{"compound": "Sc5SiSb4", "space_group": "Cmcm", "method": "r2SCAN meta-GGA", "volume per atom [Å^3/atom]": 24.0}
{"compound": "O3Te", "space_group": "R-3c", "method": "r2SCAN meta-GGA", "volume per atom [Å^3/atom]": 11.5, "expt.": "volume 11.35 Å³/atom (diffraction)"}
{"compound": "AlH2IrTh", "space_group": "P63/mmc", "method": "r2SCAN meta-GGA", "volume per atom [Å^3/atom]": 13.8}
{"compound": "Ba2Zr2Al7As", "space_group": "P-3m1", "method": "DFT (PBEsol)", "volume per atom [Å^3/atom]": 23.9}
{"compound": "AcPtPb", "space_group": "P-62m", "method": "r2SCAN meta-GGA", "volume per atom [Å^3/atom]": 26.8}
{"compound": "Ge2Sr", "space_group": "Pnma", "method": "r²SCAN+rVV10", "volume per atom [Å^3/atom]": 26.6, "expt.": "Ge2Sr (P-3m1): volume 25.11 Å³/atom (diffraction)"}
{"compound": "AgSe32Te6W19", "space_group": "R3", "method": "r²SCAN+rVV10", "volume per atom [Å^3/atom]": 22.5}
{"compound": "K2O4Zr", "space_group": "P-1", "system": "without spin polarization", "method": "r2SCAN meta-GGA", "volume per atom [Å^3/atom]": 16.8}